Simulation summary

At the optPBE-vdW level, the neutral Ag vacancy in Sc4Ag2ZnAl (R-3m, #166) (32-atom supercell) shows a density of states within about 0.4 eV of the Fermi level of 0.989 states/eV per atom.

According to HSE12s, a (101)-oriented film of La2PdGa10 (around 13 Å in thickness, indices relative to the ordered structure's axes, outermost Ga exchanged for Ge) has a work function of 4.2 eV.

According to r2SCAN, a neutral O interstitial in Sr4RuFe3O12 (P4/mmm, #123) (40-atom supercell) has a largest shift of a host atom of 0.584 Å.

At the PBEsol+DMFT level, a neutral Te interstitial in WMo2VTe8 (P3m1, #156) (36-atom supercell) shows a largest lasting moment of a d shell in the paramagnet of 0.801 μB and a largest instantaneous moment of a d shell of 2.033 μB.

At the HISS level, a (110)-oriented AuAgIn surface (I4mm, #107) (thickness t = 4.5 Å) (remark: doubtful) shows a density of states within about 0.2 eV of the Fermi level of 0.411 states/eV per atom.

According to r2SCAN0, a neutral O vacancy (site 2 of 4) in YTiSi2O7 (C2) (33-atom cell) (remark: doubtful) has a calculated widest gap near the Fermi level of 4.238 eV.

At the HSE06 level, Ga substituting for Al in Zr5AlPb2 (C2/c) (1 in 4) shows a substitution energy of -0.3 eV.

According to HSE06, Si-site Ge in LaRhSi (P2_13, #198) (substituted fraction x = 1/8) has a density of states within about 0.4 eV of the Fermi level of 0.311 states/eV per atom.

At the r2SCAN level, Y-site Pt in yttrium hexaboride (Pm-3m, #221) (substituted fraction x = 1/4) shows a density of states within about 0.4 eV of the Fermi level of 0.099 states/eV per atom.

At the WC level, the (110) surface of WCo2Al (P4/mmm) (3.8 Å film) shows a density of states within about 0.2 eV of the Fermi level of 0.979 states/eV per atom.

According to HSE06, Pt substituting for Co in CoNi3Al4 (C2/m) (1 in 4) (remark: doubtful: it includes the strain energy of another functional's geometry) has a substitution energy of -1.1 eV.

At the PBEsol level, F-site O in lutetium(III) fluoride (Pm-3m, #221) (substituted fraction x = 1/24) shows a net spin moment of the cell of 1 μB and a largest spin moment on one atom of 0.792 μB.

According to PET-MAD-S 1.6 (machine-learned potential), Ag3Cu2Al3 (R3m, #160) has a formation energy of 0.0 eV per atom.

According to HSE06, W-site Re in δ-tungsten mononitride (P-6m2, #187) (substituted fraction x = 1/18) (remark: doubtful: it includes the strain energy of another functional's geometry) has a substitution energy of 0.3 eV.

According to PBEsol, a neutral Ca vacancy in CaHe2ZrF6 (Fm-3m) (40-atom cell) has a net spin moment of the cell of 2 μB.

At the r2SCAN level, SrLaCuSe3 (P2_1/m, #11) shows a volume of 28 Å³ per atom.

According to r2SCAN+D3(BJ)-ATM, the neutral Mo vacancy in MoPd5 (Cmmm, #65) (36-atom supercell, Mo-rich conditions) has a formation energy of 1.1 eV.

At the HSE03 level, SrPd2GaSi (P4/nmm) shows a density of states within about 0.2 eV of the Fermi level of 0.523 states/eV per atom.

At the r2SCAN level, Cl substituting for O (site 2 of 3) in La2WO6 (P21/c) (4.17% Cl) shows a calculated widest gap near the Fermi level of 3.106 eV and a calculated gap between filled and empty levels of 0.462 eV.

At the HSE06 level, Fe substituting for Rh (next to 12 Rh) in TaRh7 (Fm-3m) (1 in 28) (remark: doubtful: it includes the strain energy of another functional's geometry) shows a substitution energy of -1.3 eV.

At the PBEsol level, a neutral As-on-P antisite (site 3 of 4) in Ga6P4AsSb (P3m1) (36-atom cell, from the pure elements) shows a formation energy of 0.1 eV.

At the r2SCAN level, a (11-20)-oriented lanthanum lutetium oxide surface (P3m1, #156) (thickness t = 5.6 Å) shows a calculated smallest direct gap of 3.337 eV. Measurements on LaLuO3 (Pnma) find an optical gap of 5.6 eV (at an unstated temperature, on a single crystal).

At the vdW-DF-cx level, Bi-site Sb in PtBiSe (P2_13, #198) (substituted fraction x = 1/8) (remark: doubtful: it includes the strain energy of another functional's geometry) shows a substitution energy of -0.2 eV.

At the HSE06 level, La substituting for Ba in Ba2ZrFeO6 (Fm-3m) (1 in 6) shows a density of states within about 0.4 eV of the Fermi level of 0.018 states/eV per atom.